Na3FeSe3 (P21/c): calculated and measured properties

Volume: calculated: r²SCAN 24.67 Å³/atom | experiment: 24.98 Å³/atom (diffraction)